First-principles data

r2SCAN meta-GGA run on orthorhombic CaLaNiN2 (No. 62) finished: mass per unit volume = 5.39 g/cc, energy relative to competing phases = 46 meV/atom, cohesion energy = 5.07 eV per atom, DOS at EF = 0.19 per eV per atom
a fit to the RPA's screening (on r2SCAN's bands) run on tetragonal Na2CuAsS4 (No. 82) finished: screening parameter = 1.18 Å⁻¹
r2SCAN meta-GGA run on orthorhombic Sc2PdSi3 (No. 69) finished: E_f = -0.80 eV per atom
HSE06 hybrid DFT run on rhombohedral Ce2Ta3Nb3S12 (No. 155) finished: calculated energy gap = 1.31 eV
r2SCAN meta-GGA run on MgAlB4 (P6/mmm), (0001) surface finished: work function = 4.04 eV
r2SCAN meta-GGA run on orthorhombic ScW2B4 (No. 71) finished: E_f = -0.66 eV per atom
r2SCAN meta-GGA run on karrooite (magnesium dititanate), (113) surface plane finished: surface energy per unit area = 0.92 J m⁻²
perturbation theory (r2SCAN) run on orthorhombic RaBaCe2As4 (No. 74), temperature: 600, bands: hse06, carriers: holes, doping: 19 finished: high-frequency dielectric constant used as input to AMSET = 14.2
r2SCAN meta-GGA run on tetragonal Na4Li2GeSbS2 (No. 132) finished: minimum plasma energy over polarizations = 0.07 eV, principal plasma energy ratio ħω_p,mid/ħω_p,max = 1, solar absorptivity of a planar surface = 52 %, visible light transmittance of a film 10 nm thick = 71 %, −ε′/ε″ (633 nm) = 0.47, R(633 nm) = 49 %
r2SCAN meta-GGA run on InSn2TeSe2 (Imm2) finished: E_f = -0.40 eV per atom
r2SCAN+rVV10 run on hexagonal BaPdCu (No. 187) finished: calculated energy gap = 0.00 eV
r2SCAN meta-GGA run on ErPd5As (P4/mmm) finished: G = 54 GPa, Young's modulus of elasticity = 145 GPa
r2SCAN meta-GGA run on triclinic aluminium titanate (No. 2) finished: atomic volume = 10.1 Å³/atom
Boltzmann equation in PET-MAD, on a structure that the potential relaxed and DFT didn't run on SrLaNiRhC4 (P41), temperature: 300 finished: average lattice thermal conductivity at 300 K from the Boltzmann transport equation with a machine-learned potential = 6.24 W/m·K, largest eigenvalue of the κl tensor at 300 K (MLIP + BTE) = 6.36 W/m·K, phonon thermal conductivity κph in the direction where it is lowest, from the Boltzmann equation with an ML potential at 300 K = 6.18 W/m·K, anisotropy factor κ_lat(max)/κ_lat(min) at T = 300 K from the BTE with MLIP force constants = 1.03, average isotopically pure lattice thermal conductivity at 300 K (BTE, machine-learning potential) = 6.27 W/m·K, mean frequency-normalised phonon linewidth at 300 K from MLIP-based Boltzmann transport = 1.05 %
r2SCAN meta-GGA run on monoclinic Sc6SeS4 (No. 12) finished: atomic volume = 19.1 Å³/atom
Boltzmann equation in PET-MAD, on a structure that the potential relaxed and DFT didn't run on rhombohedral Cs7KPb7SnO12 (No. 146), temperature: 300 finished: relative coherence contribution to the lattice thermal conductivity at 300 K (BTE, machine-learned potential) = 29.34 %, four-phonon scattering fraction for heat-carrying phonons at 300 K (BTE, MLIP) = 9.7 %, cutoff MFP giving half of the total lattice thermal conductivity at 300 K by the BTE with a machine-learned force field = 22.5 nm, BTE-calculated a-axis lattice thermal conductivity κL at T = 300 K using a machine learning potential (MLP) = 0.73 W/m·K, κ_lat along the b axis at 300 K from the phonon Boltzmann equation with a machine-learned potential = 0.73 W/m·K, κph ∥ c (300 K, BTE, ML potential) = 0.69 W/m·K
HSEsol run on Cs2P4O11 (Fmm2) finished: atomic volume = 22.9 Å³/atom
HSE06 hybrid DFT run on HgSiF6 (R-3) finished: m*_DOS,e (HSE06) = 0.69 mₑ, Nv*K* (electrons, HSE06) = 1, me* (HSE06, lightest direction) = 0.66 mₑ, HSE06 conduction-band effective mass in the heavy-mass direction = 0.73 mₑ, assured electron Fermi-surface complexity factor Nv*K* at the HSE06 level = 1, assured conduction-band density of states effective mass at the HSE06 level = 0.69 mₑ
Boltzmann equation in r2SCAN+rVV10 run on Sr5Al2Sb6 (Pbam), temperature: 300 finished: average κL at 300 K (BTE, r2SCAN) = 1.89 W/m·K, smallest principal value of the lattice thermal conductivity tensor at 300 K from the Boltzmann transport equation with r²SCAN = 1.44 W/m·K, r2SCAN Boltzmann-transport lattice thermal conductivity anisotropy (highest/lowest direction) at 300 K = 1.76, average phonon broadening relative to mode frequency at 300 K from the BTE with the r2SCAN functional = 1.40 %, Wigner coherence term as a fraction of the total lattice thermal conductivity at 300 K (r2SCAN, Boltzmann transport) = 9.62 % [lab value: Sr5Al2Sb6 (Pnma): thermal conductivity 0.882 W/(m K) (polycrystal, 317 K, less the electrons' part)]
a model fitted to full electron-phonon transport (PBEsol, on bands fitted to HSE06's) run on MoO3 (Ama2), carriers: holes (remark: not converged) finished: maximum p-type power factor (direction-averaged, from a model fitted to full matrix elements) = 7.6 μW/(cm K²)
r2SCAN meta-GGA run on orthorhombic zinc germanium nitride, (110) surface plane finished: valence band maximum below the vacuum level = 5.08 eV
r2SCAN meta-GGA run on Be2ZrO4 (Pba2) finished: atomic volume = 8.7 Å³/atom
r2SCAN meta-GGA run on rhombohedral Tl2PbO2 (No. 166) finished: net magnetic moment μ = 0.00 μ_B/atom
r2SCAN meta-GGA run on tetragonal Mn2Si3 (No. 116) finished: net magnetic moment μ = 0.40 μ_B/atom
r2SCAN meta-GGA run on monoclinic Ag2InGaTe2Se2 (No. 5) finished: atomic volume = 29.3 Å³/atom
r2SCAN+rVV10 run on tetragonal HgIn2Te4 (No. 111), (001) surface plane (remark: may be polar) finished: surface energy per unit area = 0.50 J m⁻²
r2SCAN+rVV10 run on orthorhombic Rb2CuPd2S4 (No. 69) finished: phonon mean free path at 50% cumulative lattice thermal conductivity at 300 K (BTE, r2SCAN) = 7.3 nm, r2SCAN BTE 4ph share of heat-carrying phonon scattering at T = 300 K = 17.0 %
r2SCAN meta-GGA run on rhombohedral Sc3Ga4O10 (No. 166) finished: atomic volume = 11.6 Å³/atom
r2SCAN meta-GGA run on triclinic ruthenium monophosphide (No. 2), (-111) surface plane finished: work function = 5.17 eV
DFT (PBEsol) run on BeAl2Se4 (Fd-3m), (311) surface finished: surface energy per unit area = 0.52 J m⁻²
r2SCAN meta-GGA run on orthorhombic Mn3CoB4 (No. 44) finished: atomic volume = 8.3 Å³/atom
r2SCAN+rVV10 run on tetragonal ordered Mg0.2Hg0.8Se (No. 119) finished: mass per unit volume = 7.15 g/cc, energy relative to competing phases = 31 meV/atom, cohesion energy = 2.30 eV per atom, DOS at EF = 0.00 per eV per atom